Simulation summary

DFT (r2SCAN) predicts that the (20-1) surface of La3Y4S8 (space group C2/m) (ending in LaY3S4 over La2YS4) has a WF of 2.21 eV.

DFT (r2SCAN) gives a nearest-neighbor Va_O–N_O pair in m-hafnium oxide (remark: N_O–v_O(+6) may not be converged) a pairing energy (energy cost of separating the pair) for N_O[+4] + Va_O[+2] ⇌ (N_O-Va_O)[+6] of -0.85 eV.

hybrid DFT (HSE06) predicts that MgCd4S5(11-20) (space group R3m) (outermost layer MgCd4S5, subsurface MgCd4S5, from the bulk band edges) has an EA of 4.17 eV.

r²SCAN with HSE06 band edges gives Bi10O12(SeO4)3 (space group C2) a p-type doping limit above the VBM of 1.59 eV.

DD-RSH-CAM predicts that Sn_C in Si2(CN2)N2 (space group Aea2) has an E(0/-1) - E_VBM of 3.57 eV, an E_CBM - E(0/-1) of 3.89 eV, an E(-1/-2) - E_VBM of 4.80 eV and an E_CBM - E(-1/-2) of 2.66 eV.

hybrid DFT (HSE06) gives a (0001)-oriented surface of BaAl2Si2O8 (barium aluminosilicate) (space group P-3) (outermost layer a half-occupied layer of Ba, subsurface 3 O, from the bulk band edges) an EA of -0.43 eV.

hybrid DFT (HSE06) gives the (20-1) surface of Sc2Si9B36C (space group Cm) (ending in Si3B3C over Si, from the bulk band edges) an EA of 4.02 eV.

r²SCAN+U predicts that WO2 (tungsten dioxide) (space group P42/mnm) has a V/N of 11.7 Å³ per atom. Experiment gives WO2 (P21/c) a volume of 11.09 Å³/atom (diffraction).

r²SCAN+rVV10 predicts that InGeTe2(10-11) (space group R-3m) (outermost layer a half-occupied layer of In, subsurface Te) has a scalar surface stress ½ Tr f (positive if tensile) of 0.4 N/m.

DFT (r2SCAN) gives a (0 1 2)-oriented surface of BaC2O4 (barium oxalate) (space group P-1) (outermost layer 2 O, subsurface O) a vertical relaxation of surface oxygen (negative towards the centre of the slab) of -0.11 Å.

r²SCAN+rVV10 predicts that CsCuS4(0 0 1) (space group P212121) (outermost layer Cs, subsurface S) has a vertical relaxation of surface cesium (negative towards the centre of the slab) of -0.14 Å.

hybrid DFT (HSE06) gives the (001) surface of MnFeTe2 (space group P-4m2) (ending in Te over MnFe, from the bulk band edges) an E_vac − E_VBM of 5.57 eV.

DFT (r2SCAN) gives YZr4O9(1 0 -1) (space group P1) (outermost layer 4 O, subsurface Zr, from the bulk band edges) an E_vac − E_VBM of 2.95 eV.

r²SCAN with HSE06 band edges predicts that N_Te in marcasite-type osmium ditelluride (at the chemical potential limit most favorable to the defect) (remark: further charges may be stable) has a defect formation energy at the valence band maximum (q = +1) of 4.28 eV, a defect formation energy at the valence band maximum (q = 0) of 5.29 eV and a defect formation energy at the valence band maximum (q = -1) of 6.44 eV.

DFT (r2SCAN) gives the (01-12) surface of DyAu3Al7 (space group R-3c) (ending in Au over Al and Dy) a WF of 4.15 eV.

DFT (r2SCAN) gives La3ScO6(21-34) (space group R-3) (outermost layer LaO, subsurface LaO and O, from the bulk band edges) an EA of 0.22 eV.